Simulation summary

| formula | symmetry | system | method | remark | result | experimental value |
|---|---|---|---|---|---|---|
| Mo4S3Te5 | Cm, no. 8 | ε_[100] = -0.75%, uniaxial | rev-vdW-DF2 | - | computed band gap 0.16 eV | - |
| Al4LiNa3O8 | C2, no. 5 | - | PBEsol | - | hole mass (harmonic mean over directions) 2.489 m_e | - |
| AlInO3 | Cc, no. 9 | - | HSE06@PBE | - | computed smallest direct gap 3.960 eV | - |
| TiSi | Cmmm, no. 65 | strained +3.38% in shear between [010] and [001] | LDA | - | lowest optical phonon at the zone centre (negative if imaginary) 133.8 cm⁻¹ | - |
| Ti3WO8 | C2/m, no. 12 | - | PBEsol | doubtful: the run may have ended in a false, metastable or unconverged electronic or spin state | spin polarisation near the Fermi level 11.16 %; largest spin moment on one atom 0.145 μB | - |
| ilmenite-type TiMgO3 | - | ε_[11-20] = -1%, uniaxial | PBEsol | doubtful: the k-points may have missed a band edge, or a crossing of bands | mean electron effective mass 3.53 m_e | - |
| ZrFe2SrO6 | P4/mmm, no. 123 | under 9 GPa pressure | r2SCAN | - | net magnetic moment 0.21 μB/atom | - |
| Ta2LiNaS6 | Cmmm, no. 65 | - | MACE-MPA-0 (machine-learned potential) | - | bulk modulus 71 GPa | - |
| Hf3TiNb2N6 | P-3m1 | - | PET-OMat-S (machine-learned potential) | - | elastic constant C44 176.2 GPa; Poisson's ratio (Hill average) 0.291; longitudinal speed of sound in a polycrystal 6.425 km/s; transverse speed of sound in a polycrystal 3.489 km/s; elastic Debye temperature 518.7 K | - |
| 4H-Ag | P63/mmc | -0.75% uniaxial strain along [1-100] | MACE-MPA-0 (machine-learned potential) | without LO-TO splitting | highest zone-center phonon frequency 147 cm-1 | - |
| NiCo2Fe | Pmm2, no. 25 | - | EAM (force field) | - | lowest optical phonon at the zone centre (negative if imaginary) 116.5 cm⁻¹ | - |
| Ga7P6As | R3m, no. 160 | - | GFN1-xTB (tight binding) | without LO-TO splitting | highest zone-center phonon frequency 343 cm-1 | - |
| alpha-AlLiO2 | - | - | LDA | - | volume 7.8 Å³/atom | AlLiO2 (P41212): volume 10.43 Å³/atom (345 K, diffraction) |
| Li4AsCl | R-3m, no. 166 | - | PBEsol | - | formation energy -0.96 eV/atom | - |
| BPO4 | P1, no. 1 | - | MACE-MPA-0 (machine-learned potential) | - | volume 10.8 Å³/atom | BPO4 (P3121): volume 9.48 Å³/atom (diffraction) |
| MoAsF | R3m, no. 160 | - | rVV10 | - | volume 16.8 Å³/atom | - |